Computed values

Formula & Symmetry & Case & Method & Remark & Calculated minimum direct energy gap [eV] & lab value \\
\hline
SnSiGe2 & Pmm2 & -3% biaxial strain in the (010) plane & r2SCAN0 & doubtful: the step to a band edge, which was taken from another method's bands, may not hold here & 1.070 & - \\
W4S5Se3 & Pm & -1% biaxial strain in the (001) plane & HSE06@PBE & - & 1.550 & - \\
MgSnO2 & Imma, no. 74 & uniaxially strained by +1% along [010] & HSE06@PBE & - & 2.562 & - \\
Ta2NbAsO10 & Pm, no. 6 & under 20 GPa pressure & rev-vdW-DF2 & - & 1.094 & - \\
PbTiO4 & Cmmm & on the lattice of PbGeO4 & DFT-PBE & - & 0.605 & - \\
Li2VNbO6 & Amm2, no. 38 & - & DFT-PBE & - & 2.200 & - \\
Y3AlN4 & P3m1, no. 156 & - & DFT-PBEsol & - & 2.065 & - \\
Sn2ZrS6 & P-3m1 & - & HSE06@PBE & - & 2.448 & - \\
SiGe5N8 & R-3m, no. 166 & sheared by +2.25% between the [11-20] and [1-100] axes & DFT (r2SCAN) & - & 2.491 & - \\
Al2B3N4P & Cm, no. 8 & - & HSE06@PBE & - & 1.953 & - \\
In2GaAlS6 & P-6m2 & - & PBE0@PBE & - & 1.996 & - \\
InGa2AlP4 & P-4m2, no. 115 & +4.5% [001] uniaxial strain, lateral dimensions fixed & HSE06@PBE & - & 1.953 & - \\
ZnGeO2 & P4/nmm, no. 129 & lattice parameters set to SnGeO2 values & DFT (LDA) & - & 1.986 & - \\
Cd2ZnTe3 & I-4m2, no. 119 & -3% [001] uniaxial strain, lateral dimensions fixed & HSE06@PBE & - & 1.733 & - \\
CdZnSSe & P-6m2, no. 187 & - & PBE0 & - & 1.617 & Cd0.5Zn0.5S0.5Se0.5 (wurtzite, P63mc): band gap 2.45 eV (film, 300 K, optical transmission) \\
B1 LiBr & - & under 1.5 GPa pressure & hybrid DFT (HSE06) & - & 6.451 & LiBr (NaCl structure, Fm-3m) at ambient pressure: band gap 7.95 eV \\
bixbyite Y2O3 & - & - & DFT-PBE & - & 4.154 & band gap 5.6 eV (approximate) \\
SnSb2Te4 & - & two-dimensional (2D) nanosheet, both in-plane lattice constants changed by +1.6% & DFT-PBE & - & 0.828 & - \\
scheelite-type BaWO4 & I4_1/a, no. 88 & - & HSE06@PBE & - & 6.545 & - \\
In2GaAl3N6 & Cm, no. 8 & sheared by +3% between the [100] and [010] axes & DFT-PBE & - & 1.666 & - \\
In6Al2P7As & P3m1, no. 156 & lattice parameters set to Ga6Al2P7As values & DFT (r2SCAN) & - & 2.030 & - \\
W2MoO9 & Cmmm, no. 65 & uniaxially strained by -1.5% along [010] & HSE06@PBE & - & 2.614 & - \\
GaAl7N8 & P3m1, no. 156 & - & DFT-PBEsol & - & 3.471 & - \\
SnPtS4 & - & two-dimensional (2D) nanosheet & PBE0@PBE & - & 3.249 & - \\
NaSr2O6Br & Fm-3m & on the lattice of NaSr2O6I & HSE06@PBE & - & 2.610 & - \\
ZnTiMoO6 & Cm, no. 8 & - & DFT (r2SCAN) & - & 2.340 & - \\
cinnabar-type HgSe & P3_221, no. 154 & (0001) biaxial strain, ε = -1% & PBE0@PBE & - & 1.672 & unstrained HgSe (F-43m): band gap 0.0 eV (zero-gap material) \\
h-BN & P63/mmc & - & GFN1-xTB (tight binding) & - & 3.345 & BN (hexagonal (layered), P63/mmc): smallest direct gap 6.42 eV (film, 300 K, photocurrent excitation spectroscopy) \\
AlN & F-43m, no. 216 & - & HSE06+D3(BJ) & - & 5.495 & AlN (F-43m): smallest direct gap 5.93 eV (film, spectroscopic ellipsometry) \\
CO2 & P4_2/mnm, no. 136 & under 9 GPa pressure & r2SCAN+D3(BJ)-ATM & - & 1.999 & - \\
In3GaP3As & Pmm2, no. 25 & (001) biaxial strain, ε = +1.2% & HSE06@PBE & - & 1.130 & - \\
3C-SiC & F-43m, no. 216 & under biaxial strain of +3% in the (110) plane, other dimensions fixed & PBEsol+D3(BJ) & - & 4.099 & unstrained SiC (cubic, F-43m): smallest direct gap 6.0 eV (300 K) \\